compound & symmetry & system & expt. & method & remark & volume [Å³ per atom] \\
\hline
Hg3As2I2 & No. 12 & under 1 GPa pressure & - & MACE-MPA-0+D3(BJ) (machine-learned potential) & - & 29.6 \\
ordered Mg0.5Zn0.5S0.75Te0.25 & No. 160 & - & - & HSE & - & 23.6 \\
Sc3MgIn2 & P4/mmm & - & - & GGA-PBEsol & - & 21.8 \\
intermetallic CuRh2Pt & No. 139 & - & - & AM05 & - & 13.3 \\
intermetallic Sr2PtPd3 & No. 166 & -0.8% biaxial strain parallel to (10-10) & - & HSE & - & 20.1 \\
strontium bismuth oxide (Sr2Bi2O7) & No. 74 & +1% biaxial strain parallel to (010) & - & MACE-MPA-0 (machine-learned potential) & - & 16.0 \\
wurtzite AlP & P63mc & at 0.5 GPa & - & PBEsol+D3 & - & 20.4 \\
barium zirconium oxide (BaZrO3) & No. 140 & - & BaZrO3 (Pm-3m): volume 14.73 Å³/atom (diffraction) & r2SCAN-L & - & 14.9 \\
ordered Mg0.75Zn0.25O & No. 47 & -2.4% biaxial strain parallel to (001) & - & GGA-PBEsol & - & 9.1 \\
zirconium niobium arsenide (ZrNbAs) & No. 129 & - & - & r²SCAN & - & 18.4 \\
Cs2FeCdC6N6 & No. 225 & under 8 GPa pressure & - & mBEEF & - & 17.4 \\
GaBAs2 & P-4m2 & - & - & PET-OMAD-S+D3(BJ) (machine-learned potential) & - & 17.3 \\
intermetallic Zr2VRh & No. 123 & - & - & PET-OMat-S (machine-learned potential) & - & 18.2 \\
Na2Al2OSe3 & C2 & - & - & GGA-PBEsol & - & 21.8 \\
C40 WSi2 & - & -1% biaxial strain parallel to (10-10) & unstrained WSi2 (I4/mmm): volume 13.48 Å³/atom (diffraction) & r2SCAN+D3(BJ) & - & 13.0 \\
titanium indium nitride (Ti3InN) & No. 221 & - & - & PET-OMat-S (machine-learned potential) & - & 14.9 \\
CdSiN2 & No. 122 & +2.4% biaxial strain parallel to (001) & - & optB88-vdW & - & 12.3 \\
intermetallic BaMg2AgAl & No. 107 & - & - & SOGGA & - & 26.0 \\
Mg2Zn2S2SeTe & Pm & - & - & GGA-PBEsol & - & 23.9 \\
intermetallic YAg4Zn2 & No. 139 & - & - & PET-OMat-S (machine-learned potential) & - & 18.7 \\
ordered In0.25Al0.75P0.75Sb0.25 & No. 25 & +3% biaxial strain parallel to (001) & - & r2SCAN+rVV10 & - & 24.2 \\
intermetallic Zr2VMn & No. 166 & - & - & HSEsol & doubtful: the run may have ended in a false, metastable or unconverged electronic or spin state & 17.0 \\
lithium calcium arsenide (LiCaAs) & No. 129 & - & - & r²SCAN & - & 28.4 \\
alpha-SnS & No. 62 & under 4 GPa pressure & SnS (Pnma) at ambient pressure: volume 24.19 Å³/atom (diffraction) & r2SCAN+rVV10 & - & 22.4 \\